Formula & Space group & Case & experimental value & Theory & Remark & Result \\
\hline
α-B & R-3m & +0.8% uniaxial strain along [11-20] & unstrained B (R-3m): volume 7.32 Å³/atom (diffraction) & HSE06 & - & volume per atom 7.2 Å3/atom \\
Nb$_{2}$Cr$_{3}$ & I4/mmm, #139 & - & - & PBEsol & - & formation enthalpy 0.07 eV atom⁻¹ \\
BaIrRhP$_{2}$ & I$\bar{4}$m2, #119 & - & - & PBEsol & without LO-TO splitting & highest Γ-point phonon frequency 417 cm⁻¹ \\
Pb$_{3}$Sn$_{2}$ZnS$_{6}$ & C2/m, #12 & - & - & PET-OMAD-S (machine-learned potential) & - & formation enthalpy -0.50 eV atom⁻¹ \\
MnNiTe & R3m & - & - & PBEsol & - & formation enthalpy -0.08 eV atom⁻¹ \\
Ta$_{5}$VAg$_{2}$ & P$\bar{4}$m2, #115 & - & - & PBEsol & - & D(E) averaged from about 0.2 eV below to about 0.2 eV above E$_{F}$ 1.262 states/eV per atom; spin polarization near the Fermi level 15.23 %; maximum spin magnetic moment on a single atom 0.920 Bohr magnetons \\
ZrTiTa$_{12}$W$_{2}$ & Fm$\bar{3}$, #202 & - & - & r²SCAN & - & volume per atom 18.3 Å3/atom \\
elpasolite Cs$_{2}$NaScCl$_{6}$ & - & - & - & rSCAN & doubtful: the result may have an error that comes from the set-up or the analysis & average electron effective mass 2.89 m0 \\
MgZn$_{3}$SSe$_{3}$ & P3m1, #156 & - & - & PBEsol & - & m$_{h}$* (harmonic average over directions) 0.345 m0; modulus of rigidity (Hill average) 23.36 GPa; E$_{VRH}$ 62.29 GPa; stiffness matrix element C11 96.24 GPa; stiffness matrix element C12 47.51 GPa \\
MgHgS2 & Cm & - & - & mTASK & - & average electron effective mass 0.32 m0 \\
AgFO$_{2}$Se & P2$_{1}$/m & - & - & PBEsol & - & computed band gap 1.94 eV \\
InTeS & P2$_{1}$/c, #14 & - & - & HSE06 & - & computed band gap 0.00 eV \\
C$_{8}$H$_{10}$N$_{2}$O$_{6}$ & P1, #1 & - & - & r2SCAN+D3(BJ) & doubtful & average electron effective mass 5.25 m0 \\
CoRh & Pnma, #62 & - & - & r²SCAN & - & longitudinal sound speed in the polycrystalline material 5.796 km/s; polycrystalline transverse sound velocity 2.874 km/s; Debye characteristic temperature from elastic data 412.8 K \\
TlSr$_{2}$BiO$_{5}$ & Immm, #71 & - & - & r²SCAN & - & average electron effective mass 1.42 m0 \\
Li$_{2}$MgPbS$_{4}$ & I$\bar{4}$, #82 & - & - & BLYP & - & formation enthalpy -1.05 eV atom⁻¹ \\
n = 2 Ruddlesden–Popper Ba$_{3}$Hf$_{2}$S$_{7}$ & - & - & - & PET-OMat-S (machine-learned potential) & - & K$_{0}$ 62 GPa \\
W$_{2}$Re$_{2}$S$_{7}$Te & Pm, #6 & - & - & rVV10 & - & formation enthalpy -0.52 eV atom⁻¹ \\
Cs2Rb2HgSb2 & R-3m & -2% biaxial strain in the (0001) plane & - & PBEsol & - & m$_{h}$* (harmonic average over directions) 1.065 m0; elastic strain energy 3.056 meV atom⁻¹; ⟨σ$_{∥}$⟩ (tension positive) -0.485 GPa \\
L12 VRh$_{3}$ & - & (111) biaxial strain, ε = +2.4% & unstrained VRh3 (Pm-3m): volume 13.55 Å³/atom (diffraction) & TM & - & volume per atom 13.9 Å3/atom \\
InAlPSb & P2$_{1}$/m, #11 & - & - & r²SCAN & - & volume per atom 23.0 Å3/atom \\
CrIn$_{2}$O$_{8}$Te & Cmmm & - & - & r²SCAN & - & a 6.580 Å; lattice parameter b 6.863 Å; c lattice constant 6.251 Å; density 6.321 g/cm3; average nearest-neighbour interatomic distance 1.937 Å \\
Ag2CrSe2F & Pmmn & spins alternating (010) planes & - & mBEEF & - & total magnetic moment per atom 0.00 μ_B/atom \\
SrMg$_{2}$Au$_{2}$Al$_{2}$ & R$\bar{3}$m, #166 & - & - & r²SCAN & - & D(E) averaged from about 0.2 eV below to about 0.2 eV above E$_{F}$ 0.505 states/eV per atom \\